Calculations on trigonal ordered Rb0.5K2.5As [P3m1, trigonal] with r²SCAN+rVV10 shifted to the HSE06 gap yield a refractive index for 589 nm light polarised normal to the c axis of 3.20 and an index of refraction for c-polarized light (589 nm) of 3.39.
Calculations on La2Cu3AgGa4 [P-4m2] with DFT (r2SCAN) yield a C11 of 148 GPa, a C12 of 44.1 GPa, a C13 of 78.2 GPa, a C33 of 118 GPa, a C44 of 48.1 GPa and a C66 of 29.2 GPa.
Calculations on orthorhombic barium bismuth oxide (Ba3Bi2O) [Cmcm, orthorhombic] with hybrid DFT (HSE06) yield a computed band gap with SOC of 0.00 eV.
With DFT (r2SCAN), we obtain for orthorhombic barium zinc germanide (Ba2Zn5Ge) [Cmcm, orthorhombic] an absorptive part of the interband relative permittivity at 0.5 eV of 79, an absorptive part of the interband relative permittivity at 0.75 eV of 44, an absorptive part of the interband relative permittivity at 1 eV of 38, an absorptive part of the interband relative permittivity at 1.25 eV of 28, an absorptive part of the interband relative permittivity at 1.5 eV of 23 and an absorptive part of the interband relative permittivity at 2 eV of 19.
Calculations on YAgBi2S5 [Cmc21] with r²SCAN+rVV10 shifted to the HSE06 gap yield a refractive index at 589 nm for light polarized along a of 3.37, an index of refraction along b at a wavelength of 589 nm of 3.29 and an index of refraction for c-polarized light (589 nm) of 3.22.
Calculations on cubic ordered Ga0.875Al0.125Sb [F-43m, cubic] with r²SCAN + SOC yield a valence-band split-off energy of 0.70 eV, a valence-band spin splitting Δ_v of 0.00 meV and a conduction-band spin splitting Δ_c of 0.00 meV.
With DFT (r2SCAN), we obtain for AuIn [Cmcm] a number of electrons in occupied 5d states per Au atom of 9.6, a normalized first moment of the occupied Au 5d projected density of states about E_F of -4.90 eV, a number of electrons in occupied 5s states per In atom of 1.4, a normalized first moment of the occupied In 5s projected density of states about E_F of -5.15 eV, a number of electrons in occupied 5p states per In atom of 2.0 and a normalized first moment of the occupied In 5p projected density of states about E_F of -3.87 eV.
With r²SCAN+rVV10, we obtain for Rb3As2Br6Cl3 [P-3m1] an average QTAIM charge of Rb of 0.88 e, an average QTAIM charge of As of 1.14 e, an average QTAIM charge of Br of -0.49 e and an average QTAIM charge of Cl of -0.66 e.
When FePt3 (Pm-3m) is measured, the volume is 14.42 Å³/atom (diffraction). With DFT (r2SCAN), we obtain for orthorhombic intermetallic FePt3 [Pmmm, orthorhombic] a V/N of 15 Å^3/atom.
Calculations on LaCu2AlS4 [I222] with DFT (r2SCAN) yield an average QTAIM charge of La of 1.97 e, an average QTAIM charge of Cu of 0.46 e, an average QTAIM charge of Al of 2.35 e and an average QTAIM charge of S of -1.31 e.
Calculations on trigonal potassium calcium bismuth bromide (KCaBiBr6) [P-31c, trigonal] with r²SCAN+rVV10 shifted to the HSE06 gap yield an E_onset (direct absorption, α = 1/μm) of 4.67 eV, a computed E_onset − E_g of 0.05 eV, an E_onset (direct absorption, α = 10/μm) of 4.67 eV, a direct optical absorption coefficient α at λ = 589 nm of 0.00 per μm and an ideal solar cell efficiency for a 0.5 μm thick absorber with direct absorption only of 0.0 %.
Calculations on tetragonal zirconium titanium palladium antimonide (ZrTi2Pd4Sb4) [I-42m, tetragonal] with DFT (r2SCAN) yield an average Bader volume of Zr of 14.7 Å³, an average Bader volume of Ti of 11.5 Å³, an average Bader volume of Pd of 22.4 Å³ and an average Bader volume of Sb of 28.0 Å³.
Calculations on YScPdAu [F-43m] with DFT (r2SCAN) yield a wavelength of the dip in R(λ) of 400 nm and a reflectance at the dip minimum of 19 %.
Calculations on tetragonal lanthanum ruthenium indium boride (LaRu2In2B) [P4/mmm, tetragonal] with DFT (r2SCAN) yield a number of electrons in occupied 5d states per La atom of 2.0, a normalized first moment of the occupied La 5d projected density of states about E_F of -2.54 eV, a number of electrons in occupied 4f states per La atom of 0.2, a normalized first moment of the occupied La 4f projected density of states about E_F of -1.39 eV, a number of electrons in occupied 4d states per Ru atom of 7.3 and a normalized first moment of the occupied Ru 4d projected density of states about E_F of -2.29 eV.
Calculations on CsMn2Br6 [C2/m] with r²SCAN+U+rVV10 yield a hole effective mass at 24° from the a* axis of 2.7 m₀, a hole effective mass along [010] of 9.7 m₀ and an effective mass of holes at an angle of 16° to [10−1] of 17 m₀.
With DFT (r2SCAN), we obtain for monoclinic yttrium neptunium phosphide (YNp5P6) [C2/m, monoclinic] a total magnetic moment per atom of 1.6 μ_B/atom.
Calculations on monoclinic thallium lead manganese chloride (Tl2PbMnCl8) [P2/m, monoclinic] with r²SCAN+U+rVV10 yield a d_NN(Mn–Cl) of 2.50 Å, a d_NN(Tl–Cl) of 2.82 Å and a d_NN(Pb–Cl) of 2.86 Å.
With DFT (r2SCAN), we obtain for BaNiIn [C2/m] an optical dielectric constant (real part, 633 nm) of -3.2 and an imaginary permittivity ε″ at 633 nm of 12.
Calculations on FrTlSb [C2/m] with r²SCAN+rVV10 yield a V/N of 43 Å^3/atom.
Calculations on monoclinic barium copper phosphide (Ba3Cu2P4) [C2/m, monoclinic] with DFT (r2SCAN) yield a small-sphere absorption in water over the 400–700 nm range of 14 μm²/μm³ and a small-sphere absorption in water over the 700–1350 nm range of 8.8 μm²/μm³.
Calculations on triclinic PbMoO3(SeO3) [P-1, triclinic] with r²SCAN shifted to the HSE06 gap yield a n at 589 nm along the indicatrix axis 34° from the crystallographic c axis of 2.21, an index of refraction at 51° to the a-axis for a wavelength of 589 nm of 2.31 and a n (λ = 589 nm, E at 24° to b) of 2.37.
Calculations on hexagonal palladium copper germanide (PdCu6Ge) [P-6m2, hexagonal] with DFT (r2SCAN) yield a V/N of 12 Å^3/atom.
With DFT (r2SCAN), we obtain for orthorhombic LiCaTa2O6F [Imma, orthorhombic] a ΔE_hull of 40 meV/atom, an atomization energy per atom of 6.64 eV atom⁻¹, a ρ of 6.26 g/cm³ and a spin-orbit-corrected formation energy per atom of -3.227 eV atom⁻¹.
Calculations on tetragonal intermetallic TiRhPtSn [I-4m2, tetragonal] with DFT (r2SCAN) yield an avg. spin mag. moment per Ti (own + induced) of 0.57 Bohr magnetons and an avg. spin mag. moment per Rh (own + induced) of 0.32 Bohr magnetons.